At the r2SCANh level, substitutional Ir on the Ta site in wolframite-type ScTaO4 (dopant: Ir, 12.5%) shows a calculated largest eigenvalue gap in the neighborhood of the Fermi level of 2.129 eV, a calculated HOMO-LUMO energy gap ΔEHL of 1.395 eV, a cell spin magnetic moment of 2 Bohr magnetons and a highest spin moment of any atom of 0.966 Bohr magnetons.
Experimentally, undoped AgAlS2 (I-42d) has a band gap of 3.13 eV (single crystal, room-temperature gap). According to HSE, substitutional Pb on the Al site in trigonal AgAlS2 (P3m1) (1 in every 9 substituted) has a calculated largest eigenvalue gap in the neighborhood of the Fermi level of 1.457 eV and a calculated HOMO-LUMO energy gap ΔEHL of 0.000 eV.
According to GGA-PBEsol, substitutional Zr on the Sc site (site 1 of 2) in monoclinic Y2Sc3GaN6 (C2/m) (dopant: Zr, 16.7%) (remark: doubtful: this method may have relaxed the cell to another structure than the given one) has a calculated largest eigenvalue gap in the neighborhood of the Fermi level of 0.257 eV.
At the vdW-DF level, rhombohedral Mg14CoGe13O42 (R3) (remark: doubtful) shows a calculated largest eigenvalue gap in the neighborhood of the Fermi level of 1.708 eV.
At the BLYP level, a neutral Au antisite on the K site in orthorhombic KNaAu2Se2 (Amm2) (24 atoms per supercell) shows a calculated largest eigenvalue gap in the neighborhood of the Fermi level of 1.704 eV and a calculated HOMO-LUMO energy gap ΔEHL of 1.704 eV.
According to HSE, Zn substituting for Cu in K2CuNbS4 (Fddd) (1 in 4) has a calculated largest eigenvalue gap in the neighborhood of the Fermi level of 2.268 eV, a calculated HOMO-LUMO energy gap ΔEHL of 0.417 eV, a cell spin magnetic moment of 1 Bohr magnetons and a highest spin moment of any atom of 0.615 Bohr magnetons.
At the HSE level, a neutral Sr monovacancy in cubic SrCaSi (F-43m) (24 atoms per supercell) (remark: doubtful) shows a calculated largest eigenvalue gap in the neighborhood of the Fermi level of 0.473 eV and a calculated HOMO-LUMO energy gap ΔEHL of 0.473 eV.
At the GGA-PBEsol level, InGaAl3P5 (P1) shows a calculated largest eigenvalue gap in the neighborhood of the Fermi level of 1.262 eV and a calculated HOMO-LUMO energy gap ΔEHL of 1.262 eV.
At the r²SCAN level, tetragonal In2AlAsSb2 (I-4m2) shows a calculated largest eigenvalue gap in the neighborhood of the Fermi level of 0.469 eV and a calculated HOMO-LUMO energy gap ΔEHL of 0.469 eV.
According to HSE, monoclinic Ga5Al3N4P4 (Pm) has a calculated largest eigenvalue gap in the neighborhood of the Fermi level of 0.215 eV and a calculated HOMO-LUMO energy gap ΔEHL of 0.215 eV.
According to RS-DDH, substitutional Sm on the Y site in monoclinic Y2C3N6 (C2/m) (1 in every 6 substituted) (remark: doubtful) has a calculated largest eigenvalue gap in the neighborhood of the Fermi level of 2.955 eV.
According to rVV10, trigonal Ga18TeSe11S6 (P31m) has a calculated largest eigenvalue gap in the neighborhood of the Fermi level of 0.349 eV and a calculated HOMO-LUMO energy gap ΔEHL of 0.349 eV.